Calculated properties

Calculations on TiFeIrIn (space group F$\bar{4}$3m, no. 216) with LAK yield a calculated E$_{gap}$ of 0.39 eV.
Calculations on TlTaOBr$_{4}$ (space group C2, no. 5) with HSE06 yield a calculated E$_{gap}$ of 2.15 eV.
With GGA-PBEsol, we obtain for Sc$_{4}$TaP$_{4}$N (space group Immm, no. 71) a calculated E$_{gap}$ of 0.00 eV.
With HISS, we obtain for the (10-10) surface of Mo2CrRuN4 (space group P-3m1) (4.9 Å film) a calculated E$_{gap}$ of 0.00 eV.
Calculations on a Sc$_{2}$MnNiO$_{6}$(010) slab (space group P2$_{1}$/c, no. 14) (film thickness 8.0 Å) with HSE06 (remark: not the ground state) yield a calculated E$_{gap}$ of 2.52 eV.
Calculations on a BiIn$_{2}$GaS$_{6}$(010) slab (space group P2$_{1}$/m, no. 11) (film thickness 3.8 Å) with HISS+SOC yield a calculated E$_{gap}$ of 3.32 eV.
With optB88-vdW, we obtain for LiSeAsS (space group Cm, no. 8) a calculated E$_{gap}$ of 0.48 eV.
Calculations on NbNiSi (space group Pnma, no. 62) with HSE06 yield a calculated E$_{gap}$ of 0.00 eV.
Calculations on Ti$_{2}$RhNiSb$_{2}$ (space group R3m, no. 160) with HSE06 yield a calculated E$_{gap}$ of 0.00 eV.
With HISS, we obtain for BaAgZn2 (space group R3m) a calculated E$_{gap}$ of 0.00 eV.
Calculations on Pb$_{2}$HgO$_{2}$Cl$_{2}$ (space group C2/m, no. 12) with HSE03 yield a calculated E$_{gap}$ of 3.16 eV.
Calculations on a U$_{2}$PN$_{2}$(10$\bar{1}$1) slab (space group P$\bar{3}$m1, no. 164) (film thickness 11.6 Å) with PBEsol+SOC (remark: doubtful) yield a calculated E$_{gap}$ of 0.00 eV.
With SOGGA, we obtain for HfPd$_{8}$Al$_{2}$ (space group Immm, no. 71) a calculated E$_{gap}$ of 0.00 eV.
Calculations on a ULa$_{2}$O$_{6}$(11$\bar{2}$0) slab (space group P$\bar{3}$m1, no. 164) (film thickness 5.9 Å) with HISS+SOC yield a calculated E$_{gap}$ of 4.16 eV.
Calculations on a BeCd$_{2}$O$_{3}$(110) slab (space group Cmc2$_{1}$, no. 36) (film thickness 5.0 Å) with HSE06 yield a calculated E$_{gap}$ of 2.46 eV.
With HSE06, we obtain for a film, in (10$\bar{1}$0) orientation, of TiNbNi$_{2}$Zn$_{2}$ (thickness ≈ 15 Å, Pd substituted for the outermost Ni) a calculated E$_{gap}$ of 0.00 eV.
Calculations on a TiMnSb(100) slab (space group Pnma, no. 62) (film thickness 13.4 Å) with r²SCAN (remark: doubtful) yield a calculated E$_{gap}$ of 0.00 eV.
With LAK, we obtain for a MgSO$_{4}$(100) slab (space group I4$_{1}$/amd, no. 141) (film thickness 9.9 Å) a calculated E$_{gap}$ of 6.24 eV.
With HISS, we obtain for a freestanding sheet of As$_{2}$Se$_{3}$ (space group P$\bar{3}$m1, no. 164) (2-layer stack) a calculated E$_{gap}$ of 1.30 eV. Measurements on bulk As2Se3 (amorphous) find an optical gap of 1.76 eV (Tauc plot).
Calculations on Sb$_{2}$Se$_{2}$S (space group C2/m, no. 12) with HSE06+D3(BJ) yield a calculated E$_{gap}$ of 0.29 eV. In the lab, Sb2Se2S (alloy, Pnma) shows a band gap of 1.25 eV (nanostructure, optical absorption).
With HSE06, we obtain for a film, in (110) orientation, of Sr$_{4}$ZnIn (thickness ≈ 8 Å, Cd substituted for the outermost In) a calculated E$_{gap}$ of 0.00 eV.
With HSE06, we obtain for an ordered In$_{0.6}$Ga$_{0.2}$Al$_{0.2}$Sb(100) slab (space group Imm2, no. 44) (film thickness 6.8 Å) a calculated E$_{gap}$ of 0.54 eV.
With HSE06, we obtain for a MnPt$_{3}$(0001) slab (space group P6$_{3}$/mmc, no. 194) (film thickness 9.0 Å) a calculated E$_{gap}$ of 0.00 eV.
With HSE06, we obtain for a BaSr$_{2}$Fe$_{2}$O$_{6}$(101) slab (space group I4/mmm, no. 139) (film thickness 3.8 Å) (remark: not the ground state) a calculated E$_{gap}$ of 3.47 eV.
With CAM-B3LYP, we obtain for ordered Ag$_{2}$CdSi$_{0.5}$Ge$_{0.5}$S$_{4}$ (space group Pm, no. 6) a calculated E$_{gap}$ of 4.82 eV.
Calculations on ordered Sn$_{1.5}$Ge$_{1.5}$N$_{4}$ (space group Imm2, no. 44) with GW (G0W0 from PBEsol) yield a calculated E$_{gap}$ of 1.62 eV.
With GGA-PBEsol, we obtain for the (010) surface of Ba2SrReO6 (space group C2/m) (11.9 Å film) a calculated E$_{gap}$ of 0.00 eV.
Calculations on KAuS3 (space group C2/c) with GGA-PBEsol yield a calculated E$_{gap}$ of 1.65 eV.
Calculations on TiPtPd2 (space group P4/mmm) with MS-B86bl yield a calculated E$_{gap}$ of 0.00 eV.
With HISS, we obtain for a CoPSe(010) slab (space group Pca2$_{1}$, no. 29) (film thickness 11.1 Å) a calculated E$_{gap}$ of 1.92 eV.
Calculations on an ordered In$_{0.5}$Al$_{1.5}$NAs(11$\bar{2}$0) slab (space group P3m1, no. 156) (film thickness 5.5 Å) with HSE12s yield a calculated E$_{gap}$ of 1.28 eV.
With HSE06, we obtain for ordered In$_{0.75}$Al$_{0.25}$P$_{0.5}$As$_{0.5}$ (space group Fmm2, no. 42) a calculated E$_{gap}$ of 1.47 eV.